Simulation summary

As measured, NaSbTe2 (alloy, Fm-3m) has a band gap of 0.47 eV. With LDA, we obtain for NaSbTe2 [R-3m] a calculated lowest direct band-gap energy E_dir of 0.976 eV.